First-principles data

Q: What does SevenNet-l3i5 (machine-learned potential) give for PbMn2F6 (P-31m)?
A: The bulk modulus is 63 GPa.

Task: estimate the vdW-DF2 result for AlSiO3 (P-31m, #162) (+1.5% biaxial strain in the (0001) plane).
Answer: theoretical band gap 4.86 eV

Q: What does HSE06 give for NbPdNi2Si4 (Pm, #6) (remark: doubtful: it includes the strain energy of another functional's geometry)?
A: The formation energy is -0.49 eV per atom.

Task: estimate the r2SCAN result for Sr2LaNbO6 (C2/m, #12).
Answer: theoretical smallest direct gap 3.898 eV

Task: estimate the SOGGA11 result for RhCu4Ag4 (I4/mmm) (remark: doubtful: it includes the strain energy of another functional's geometry).
Answer: formation energy 0.16 eV per atom

Q: What does PBEsol give for HfZr2GeO8 (I4/mmm, #139)?
A: The volume is 10.4 Å³ per atom.

Task: estimate the vdW-DF3-opt2 result for Ag4Mg5Tl (P4/mmm, #123).
Answer: density of states within about 0.2 eV of the Fermi level 0.287 states/eV per atom

Task: estimate the PET-OMat-S (machine-learned potential) result for AuNiS2 (P63/mmc, #194).
Answer: formation energy -0.24 eV per atom

Q: What does HSE06 give for VHfS4 (I-4, #82) (spins alternating (110) planes)?
A: The largest spin moment on one atom is 1.021 μB.

Q: What does LDA give for Cs3RbIr2Cl2Br10 (Pmm2, #25) (at 2 GPa) (remark: doubtful: the smearing may have much effect on the result)?
A: The largest spin moment on one atom is 0.001 μB.

Q: What does PBEsol give for tantalum hemicarbide (Ta2C) (I4/mcm, #140)?
A: The volume is 12.7 Å³ per atom.
In experiments on Ta2C (P-3m1), the volume is 13.77 Å³/atom (293 K, diffraction).

Q: What does SCAN give for YSeH (P-6m2)?
A: The volume is 16.6 Å³ per atom.

Q: What does PBEsol give for ReSTe (F-43m, #216) (+3% uniaxial strain along [110])?
A: The theoretical band gap is 0.00 eV.

Task: estimate the r2SCAN result for orthorhombic potassium aluminate.
Answer: longest distance from O to its first shell of neighbours 1.763 Å

Q: What does r2SCAN give for CoPtSi (P4/nmm, #129) (-1.5% uniaxial strain along [001])?
A: The volume is 12.5 Å³ per atom.

Q: What does r2SCAN give for K2CuCl3 (I4/mmm)?
A: The hole mass (harmonic mean over directions) is 2.936 m_e.